At the LDA level, neutral antisite tin on the zirconium sublattice in SnZrSe4 in C2/m (36-atom cell) (remark: doubtful) shows a density of states within about 0.4 eV of the Fermi level of 0.273 states/eV per atom.
According to GLLB-SC, wurtzite gallium(III) arsenide(11-20) surface (12.0 Å film) has a calculated band gap of 1.94 eV. In the lab, bulk GaAs (F-43m) shows a band gap of 1.43 eV (bulk).
According to AM05, ordered Al0.25Ga0.75H3 in R-3m has a highest zone-centre vibration of the computed cell of 1723 cm⁻¹ and an energy of mixing from AlH3 and GaH3 in the Fd-3m structure of 7.464 meV/atom.
At the r²SCAN level, neutral antisite indium on the silver sublattice in CuAl2-type In2Ag (24-atom cell) shows a density of states within about 0.4 eV of the Fermi level of 0.364 states/eV per atom.
At the r²SCAN level, MnNa2Cl4(010) surface in Pbam (17.6 Å film) shows an ionization potential of 5.71 eV.
At the LDA level, matlockite-type BaFCl(100) surface in P4/nmm (4.4 Å film) shows an electron affinity of 2.17 eV.
According to LDA, TaSiC2(11-20) surface in R3m (8.0 Å film) has a density of states within about 0.2 eV of the Fermi level of 0.254 states/eV per atom.
According to r²SCAN+rVV10, sodium iron trifluoride(110) surface in Cmcm (6.0 Å film) (remark: doubtful: differences from other cells or methods may come from unequal k-meshes, smearings or other settings) has a largest spin moment on one atom of 3.369 μB.
At the AM05 level, the (110) surface of NiRu in P4/mmm (10.9 Å film) shows a density of states within about 0.2 eV of the Fermi level of 1.585 states/eV per atom.
According to PBEsol, CdAlGaSe4 in I-4 has a formation energy of -0.68 eV per atom.
At the PBE level, SnTiPbBaO6 in F-43m shows a mean electronic relative permittivity of 6.242, a long-wavelength refractive index (mean over directions) of 2.498 and a birefringence (extraordinary less ordinary index) of 0.000.
According to PBEsol, MgCr2O4 in I41/amd has a lattice constant a of 5.928 Å and a lattice constant c of 8.106 Å. In the lab, it shows a = 5.892, c = 8.317 Å (diffraction).
According to PBE0@PBE, a neutral vacancy on the oxygen sublattice (4-fold site) in ordered In0.5Al1.5O3 in R3 (40-atom cell) has a calculated widest gap near the Fermi level of 4.266 eV and a calculated gap between filled and empty levels of 4.266 eV.
According to AM05, a neutral vacancy on the lead sublattice (site 1 of 2) in Pb2TlCsF6 in R3 (30-atom cell) has a calculated widest gap near the Fermi level of 2.969 eV and a calculated gap between filled and empty levels of 0.000 eV.
At the r²SCAN level, Cu2SrAs2(100) surface in I4/mmm (4.1 Å film) shows a mean distance to the nearest neighbour of 2.517 Å, a distance between the film's outermost nuclei of 2.295 Å and a shortest distance between two atoms of 2.395 Å.
According to PBE, a (100) thin film of ZrTaN (about 8 Å thick, with Nb for the outermost Zr) has a work function of 4.11 eV.